Calculations on NiAgSn8 in C222 with r2SCAN yield a formation energy of 0.07 eV per atom. With PBEsol+DMFT, we obtain for NbPSe in Immm a largest lasting moment of a d shell in the paramagnet of 0.065 μB, a largest instantaneous moment of a d shell of 1.680 μB and a mass enhancement of the quasiparticles of 1.071. Calculations on CaMg2NP in P4/mmm with PET-OMAD-S (machine-learned potential) yield a bulk modulus of 82 GPa. Calculations on Cs2Pt3Te4 in Fmmm with HSE06 yield a theoretical band gap of 1.69 eV. Calculations on AsB4Bi3 in I-42m with LDA yield an electron effective mass of 0.30 electron masses. With LDA, we obtain for SeSnTe in P1 a density of states within about 0.4 eV of the Fermi level of 0.459 states/eV per atom and an energy of mixing from SnSe2 and SnTe2 in the P-3m1 structure of 28.16 meV/atom. With r2SCAN-L, we obtain for MgNbCo2 in P4/mmm a volume of 14.3 Å³ per atom. Calculations on ordered Cs0.5Rb0.5CdAs in P-3m1 with PBEsol yield a bulk modulus of 28 GPa. Calculations on InGaAl2P4 in Cm with WC yield a volume of 21.8 Å³ per atom. Calculations on Mo2W in P-1 (+1.5% biaxial strain in the (010) plane) with HISS yield a volume of 15.8 Å³ per atom. With LDA, we obtain for InMgO6SiY in R3 a static dielectric constant of 29.8. With SCAN+rVV10, we obtain for CsRb2InBr2Cl2 in P2/m (remark: doubtful: the cell and its end members may not have kept one structure) an energy of mixing from CsRb2InBr4 and CsRb2InCl4 in the P2/m structure of 15.57 meV/atom. Calculations on Br3Mo in C2/m with r2SCAN+rVV10 yield a mean distance from the Br site to its 2 nearest neighbours of 2.601 Å. Calculations on Ag2Au3 in C2/m (+2.4% biaxial strain in the (001) plane) with PBEsol yield a volume of 17.1 Å³ per atom. Calculations on LuMgNO in P4/mmm with HSE06 yield a theoretical band gap of 2.14 eV. Calculations on lithium niobate-type MgO3Ti with TPSS yield a volume of 10.3 Å³ per atom. Measurements on MgO3Ti (R-3) find a volume of 10.25 Å³/atom (diffraction). Calculations on Cs2F5NbO in I4mm with optB88-vdW yield a theoretical smallest direct gap of 4.567 eV. Calculations on N2TaW in Pmn2_1 with r2SCAN yield a density of states within about 0.2 eV of the Fermi level of 0.473 states/eV per atom. With r2SCAN+D3(BJ), we obtain for As3ScSe4Te2 in Cm a hole mass (harmonic mean over directions) of 0.360 m_e. Calculations on Al4Ga3Sr2Zn in P-4m2 with PET-OMAD-S (machine-learned potential) yield a volume of 20.5 Å³ per atom. Calculations on ordered GaP0.8As0.2 in Imm2 with r2SCAN+D3(BJ) yield a formation energy of -0.50 eV per atom. Calculations on LuNbO4 in P2/c with r2SCAN yield a lattice constant a of 5.051 Å, a lattice constant b of 5.358 Å, a lattice constant c of 5.246 Å, a density of 7.797 g/cm³, a mean distance to the nearest neighbour of 1.960 Å and a β of the conventional cell of 95.32 °. Calculations on CaHfNa2Te4 in P2/m (-0.8% biaxial strain in the (001) plane) with HSE06 yield a longest distance from Te to its first shell of neighbours of 3.339 Å and a strain normal to the (001) plane of 0.593 %. With PBEsol, we obtain for MgCd3TeS3 in Cm a hole mass (harmonic mean over directions) of 0.328 m_e, a shear modulus (Hill average) of 16.20 GPa, a Young's modulus (Hill average) of 44.16 GPa, a highest zone-centre vibration of the computed cell of 334.6 cm⁻¹, an energy of mixing from MgCd3Te4 and MgCd3S4 in the I-42m structure of 21.83 meV/atom and a Poisson's ratio (Hill average) of 0.363.